Calculated properties

[HSE06@PBE] zinc silicon nitride (#166), -2% equibiaxial strain in (0001): calculated band gap Eg = 3.74 eV
[LDA] AlInN₂ (#156), in the GaAlN₂ lattice: calculated band gap Eg = 1.72 eV; vs observed: Al0.5In0.5N (alloy, wurtzite, P63mc): optical gap 2.56 eV (film, sputtered on sapphire, degenerate n-type 10^20-10^21 cm-3, Burstein-Moss shifted)
[PBE] BiNaH₆ (#148), +0.75% equibiaxial strain in (0001): calculated band gap Eg = 0.00 eV
[PBE] Ni8PI (P-4): calculated band gap Eg = 0.00 eV
[PBE+D3(BJ)] ZnCdMgO₃ (#156), +1% biaxial (0001) strain at constant perpendicular cell length: calculated band gap Eg = 0.17 eV
[GW (G0W0 from PBE)] AlN (F-43m): calculated band gap Eg = 4.64 eV; vs observed: band gap 5.34 eV (zincblende)
[GW (G0W0 from PBE)] anatase-type zirconia (#141): calculated band gap Eg = 5.71 eV; vs observed: ZrO2 (phase not stated): band gap 5.6 eV (nominal reported gap)
[r2SCAN+rVV10] CrMo₂W₃N₆ (#12), +2.4% biaxial (001) strain at constant perpendicular cell length: calculated band gap Eg = 0.00 eV
[HSE06] bismuth oxysulfide (#139), in the Bi₂O₂Se lattice: calculated band gap Eg = 1.48 eV
[LDA] Ga3AlP3Sb (Pmm2): calculated band gap Eg = 0.64 eV
[HSE06@PBE] Ba2LaRuO6 (R-3): calculated band gap Eg = 2.18 eV
[optB86b-vdW] tungsten disulfide (#194): calculated band gap Eg = 1.00 eV; vs observed: band gap 1.35 eV (indirect)
[revTPSS] TiVO4 (P21/c): calculated band gap Eg = 0.00 eV
[revPBE] CaCdF4 (P4/mmm), +1.6% biaxial strain in the (100) plane: calculated band gap Eg = 4.19 eV
[r2SCAN] beta-ZrBaP₂O₈: calculated band gap Eg = 4.60 eV
[GW (G0W0 from PBE)] SiGe (P3m1), +1.6% biaxial strain in the (0001) plane, other dimensions held: calculated band gap Eg = 0.73 eV; vs observed: Si0.5Ge0.5 (alloy, amorphous): optical gap 1.45 eV (film, hydrogenated a-Si,Ge:H, about 50 at.% Ge, glow discharge, Tauc plot)
[PBE] HgSnAsBi (#160), in the HgGeAsBi lattice: calculated band gap Eg = 0.00 eV
[SCAN] In₃AlN₂As₂ (#6): calculated band gap Eg = 0.00 eV
[PBEsol] Zn₃S₂Se (#156), at a pressure of 4 GPa: calculated band gap Eg = 1.49 eV
[GW (G0W0 from PBE)] PbBaAsBr (#25): calculated band gap Eg = 0.94 eV
[PBE] Sn3Si2GeO12 (P2), at 2.5 GPa: calculated band gap Eg = 2.01 eV
[PBE] TiNbO₄ (#119): calculated band gap Eg = 0.00 eV
[PBE+D3(BJ)] MoW₂TaS₈ (#187), +1% biaxial (0001) strain at constant perpendicular cell length: calculated band gap Eg = 0.00 eV
[GW (G0W0 from PBE)] Al₃InAs₄ (#215), +2.25% [001] uniaxial strain: calculated band gap Eg = 1.75 eV
[WC] B32 GaLi: calculated band gap Eg = 0.00 eV
[revTPSS] Mo₂Nb (#69): calculated band gap Eg = 0.00 eV
[optB86b-vdW] Ti₃C₂ (#160), +3% biaxial (0001) strain at constant perpendicular cell length: calculated band gap Eg = 0.00 eV
[rSCAN] Ni₃PdSi₄ (#6): calculated band gap Eg = 0.00 eV
[HSE06@PBE] boron nitride (#187), at a pressure of 1.5 GPa: calculated band gap Eg = 5.62 eV; vs observed: BN (P-6m2) at ambient pressure: optical gap 6.04 eV (deep-UV cryogenic micro-photoluminescence of the exciton)
[mBJ] TaGaCaSrO₆ (#82), +3.6% equibiaxial strain in (001): calculated band gap Eg = 5.31 eV
[r2SCANh] Sc2TaNbO8 (P2), -1.5% uniaxial strain along [001]: calculated band gap Eg = 5.08 eV
[optB88-vdW] Ta₃TiC₄ (#47), in the ZrTa₃C₄ lattice: calculated band gap Eg = 0.00 eV